Simulation summary

With GGA-PBEsol, we obtain for Pb₂SSe (R3̄m, #166) ((0001) in-plane biaxial strain of +1.5%, no out-of-plane cell relaxation) (remark: without LO-TO splitting) a highest-frequency Γ mode without LO–TO splitting of 181 cm^-1. Calculations on the gallium arsenide GaAs with PET-OMat-S (machine-learned potential) (remark: without LO-TO splitting) yield a highest-frequency Γ mode without LO–TO splitting of 252 cm^-1. As measured, it has a highest zone-centre phonon of 269 cm⁻¹ (far-infrared ellipsometry). Calculations on Sn3S2Se (P-3m1) (on the lattice of Pb3S2Se) with GGA-PBE (remark: without LO-TO splitting) yield a highest-frequency Γ mode without LO–TO splitting of 202 cm^-1. Calculations on InGaSSe (P-6m2) (+0.75% biaxial strain in the (0001) plane) with PBE+D3(BJ) (remark: without LO-TO splitting) yield a highest-frequency Γ mode without LO–TO splitting of 311 cm^-1. Calculations on the lead zirconium titanium oxide Pb₂ZrTiO₆ (P4mm, #99) with GGA-PBEsol (remark: without LO-TO splitting) yield a highest-frequency Γ mode without LO–TO splitting of 783 cm^-1. With GGA-PBE, we obtain for t-HfO₂ (-1% equibiaxial strain in (110)) (remark: without LO-TO splitting) a highest-frequency Γ mode without LO–TO splitting of 667 cm^-1. In experiments on unstrained HfO2 (P21/c), the highest zone-centre phonon is 773 cm⁻¹ (Raman scattering). Calculations on HfZrO4 (P4/mmm) with r²SCAN (remark: without LO-TO splitting) yield a highest-frequency Γ mode without LO–TO splitting of 700 cm^-1. With GGA-PBE, we obtain for wurtzite MgSe (P63mc) (remark: without LO-TO splitting) a highest-frequency Γ mode without LO–TO splitting of 282 cm^-1.